Computed values

We ran DFT-PBE on tetragonal CoFe8TmGe2 in I4_1/amd, no. 141 and found that its ΔH_f is -0.12 eV per atom.
We ran GW (G0W0@PBE) on rhombohedral CdCl2 (cadmium(II) chloride) in R-3m, no. 166 and found that its theoretical min. direct gap is 5.594 eV. Measurements on it find a band gap of 6.4 eV (single crystal, near-normal-incidence reflectance).
When rhombohedral Ti3HfC3N in R3m, no. 160 (biaxial ε_∥ = -1%, (0001) plane) is calculated with DFT-PBEsol, the mean atomic volume is 10.2 Å^3/atom.
When tetragonal AlGa2SbAs2 in I-4m2, no. 119 is calculated with DFT-PBEsol, the bulk modulus is 63 GPa.
We ran DFT-PBE on tetragonal Ni3Co3FePt in P4mm, no. 99 (biaxial ε_∥ = -1%, (001) plane) and found that its magnetic moment per atom is 1.25 μB/atom.
We ran DFT-PBE on tetragonal Sc2BN3 in I4/mmm, no. 139 and found that its bulk modulus is 118 GPa.
We ran WC on cubic Ni4TaTi in F-43m, no. 216 and found that its magnetic moment per atom is 0.00 μB/atom.
When rhombohedral AlLaSc2O6 in R3, no. 146 (cell parameters taken from Sc2InAlO6) is calculated with PBE0, the theoretical min. direct gap is 6.971 eV.
When TaNb3Co12 in Pmm2 (-1.2% uniaxial strain along [010]) is calculated with DFT-PBEsol, the mean atomic volume is 11.5 Å^3/atom.
We ran DFT-PBE on monoclinic CrCaCl5 in C2/c, no. 15 and found that its m_e* is 1.16 m_0.
When InGa3AlP5 in Imm2 is calculated with DFT-PBE, the m_e* is 0.11 m_0.
We ran DFT (LDA) on tetragonal Au4V in I4/m, no. 87 and found that its theoretical band gap is 0.00 eV.
When a freestanding sheet of H4MgCdO4 (isotropic in-plane strain of +2%) is calculated with DFT (r2SCAN), the thickness d from the bottommost to the topmost atom is 4.052 angstrom, the min. O–1NN distance is 0.962 angstrom and the distance from O to its farthest first-shell neighbor is 0.962 angstrom.
We ran GFN1-xTB (tight binding) on zinc-blende aluminium phosphide and found that its Vickers hardness H_V from an empirical formula is 5.719 GPa, its longitudinal wave velocity of the polycrystalline aggregate is 7.317 km s⁻¹, its isotropic aggregate V_S is 4.114 km s⁻¹ and its Debye temperature from elastic constants is 490.1 K. Experiment gives it a Vickers hardness of 9.4 GPa (zincblende) and a Debye temperature of 687 K (300 K).
When monoclinic Tl3AsSe2S in Cm, no. 8 is calculated with DFT-PBEsol, the lattice parameter a is 7.271 angstrom, the b-axis lattice constant is 9.585 angstrom, the lattice constant c is 6.086 angstrom, the density ρ is 7.699 g/cm^3, the average nearest-neighbor distance is 2.650 angstrom and the conventional-cell β is 116.8 °.
When rhombohedral Sc2Se2Te in R3m, no. 160 is calculated with MS2, the hole effective mass (harmonic mean over directions) is 0.470 m_0.
When Ba2ZrTiO6 in Fm-3m is calculated with DFT-PBEsol, the mean atomic volume is 13.5 Å^3/atom.
When cubic V2LiO4 in Fd-3m, no. 227 is calculated with SCAN, the magnetic moment per atom is 0.43 μB/atom.
When rhombohedral K2ClBr in R-3m, no. 166 (ε_[11-20] = +3%, uniaxial) is calculated with HSE06@PBE, the theoretical band gap is 5.57 eV.
When Pb2AlNbO6 in Pmm2 is calculated with PET-MAD-S 1.6 (machine-learned potential), the mean atomic volume is 12.3 Å^3/atom.
We ran DFT (LDA) on TaVN2 in Amm2 (+1.6% biaxial strain in the (001) plane) and found that its N(E) within ~0.2 eV of E_F is 0.109 states/eV per atom.
When B2 CuSc is calculated with DFT (r2SCAN), the mean atomic volume is 17.0 Å^3/atom. When it is measured, the volume is 17.26 Å³/atom (diffraction).
We ran DFT (r2SCAN) on orthorhombic CuFeBC in Amm2, no. 38 (remark: not the ground state) and found that its N(E) within ~0.2 eV of E_F is 0.445 states/eV per atom, its average v_F is 2.640 10⁵ m/s, its DOS spin polarization near E_F is -29.88 % and its maximum local spin moment is 2.072 μB.
We ran BLYP on tetragonal HfZrO4 (hafnium zirconate) in P-4m2, no. 115 and found that its ΔH_f is -3.63 eV per atom.
We ran SCAN on RuCoNi in P21/m and found that its theoretical band gap is 0.00 eV.
We ran DFT (r2SCAN) on a sheet of Sb2Se2Te (-3% biaxial strain in its plane) and found that its IP is 5.35 eV.
When Zr3RhCo2Tl3 in P-62c is calculated with DFT-PBE, the ΔH_f is -0.14 eV per atom.
We ran DFT-PBE on monoclinic MoSnW2Se4Te4 in Cm, no. 8 (biaxial ε_∥ = -1%, (100) plane) and found that its N(E) within ~0.4 eV of E_F is 0.237 states/eV per atom.
When CdI2-type magnesium dibromide (biaxial ε_∥ = -1%, (0001) plane) is calculated with HSE06@PBE, the theoretical min. direct gap is 5.698 eV. In the lab, unstrained MgBr2 (P-3m1) shows a band gap of 8.2 eV.
When rhombohedral SnZn2GeO6 in R3, no. 146 (biaxial ε_∥ = -1.2%, (0001) plane) is calculated with DFT (LDA), the half-trace of the in-plane stress tensor (compression negative) is -5.256 GPa.
We ran DFT-PBEsol on orthorhombic GeBi2SeTe3 in Imm2, no. 44 and found that its mean atomic volume is 31.7 Å^3/atom.
When tetragonal Pb3S2Se in I4/mmm, no. 139 is calculated with TPSS, the theoretical band gap is 0.40 eV.